Calculated properties

Calculations on Pb2Cd2S3Se [R3m] with MACE-MPA-0+D3(BJ) (machine-learned potential) yield a shear modulus (Hill average) of 24.82 GPa, a Young's modulus (Hill average) of 66.10 GPa, an elastic constant C11 of 92.62 GPa, an elastic constant C12 of 48.38 GPa, an elastic constant C13 of 52.55 GPa and an elastic constant C33 of 96.47 GPa.
Calculations on VCuCd2 [P4/mmm] with r²SCAN yield a lattice constant a of 4.135 Å, a lattice constant c of 4.031 Å, a density of 8.174 g/cm³ and a mean distance to the nearest neighbour of 2.888 Å.
Calculations on BaPO3 [Fm-3m] with HSE06 yield a volume of 12 Å³ per atom.
Calculations on Au2In2Sb [P-3m1] ((0001) biaxial strain, ε = +2%) with r²SCAN yield a lattice constant a of 4.549 Å, a lattice constant c of 6.795 Å, a density of 10.16 g/cm³, a mean distance to the nearest neighbour of 2.828 Å and a shortest distance from Au to its first shell of neighbours of 2.782 Å.
Calculations on Ca2NiN2 [C2/m] with PBEsol yield a volume of 15 Å³ per atom. In the lab, Ca2NiN2 (I4/mmm) shows a volume of 15.56 Å³/atom (297 K, diffraction).
With HSE06, we obtain for Sc3Cu4 [I4/mmm] ((001) biaxial strain, ε = -0.8%) a net magnetic moment of 0.1 μB per atom.
Calculations on Rb2TeAt6 [I4/m] with PBEsol yield a mean electron effective mass of 0.43 electron masses.
Calculations on Y3MoO6 [R-3] ((10-10) biaxial strain, ε = +3%) with PBEsol (remark: doubtful: a missing or small moment may come from starting with too little spin, or none) yield a density of states within about 0.4 eV of the Fermi level of 0.587 states/eV per atom, an energy relative to the unstrained cell of 13.93 meV/atom and a mean in-plane stress, positive in tension of 5.548 GPa.
Calculations on Hf2Pt2S3Se5 [P3m1] (uniaxial strain ε = +1% along [1-100]) with PET-MAD-S 1.6+D3(BJ) (machine-learned potential) yield an energy relative to the unstrained cell of 0.833 meV/atom and a uniaxial stress, positive in tension of 1.188 GPa.
With PBEsol, we obtain for WO3 [Pm-3m] (at 20 GPa) (remark: doubtful) a hole mass (harmonic mean over directions) of 1.614 m_e.
With r2SCAN+D3(BJ), we obtain for Sn4Se5S3 [Pm] a formation energy of -0.5 eV per atom.
Calculations on monoclinic carbon tetrabromide (pressure: 8 GPa) with r2SCAN+D3(BJ) yield a lattice constant a of 19.13 Å, a lattice constant b of 10.53 Å, a lattice constant c of 18.73 Å, a density of 5.083 g/cm³, a mean distance to the nearest neighbour of 1.922 Å and a shortest distance from C to its first shell of neighbours of 1.916 Å. As measured, CBr4 (C2/c) at ambient pressure has a density of 3.42 g/cm³.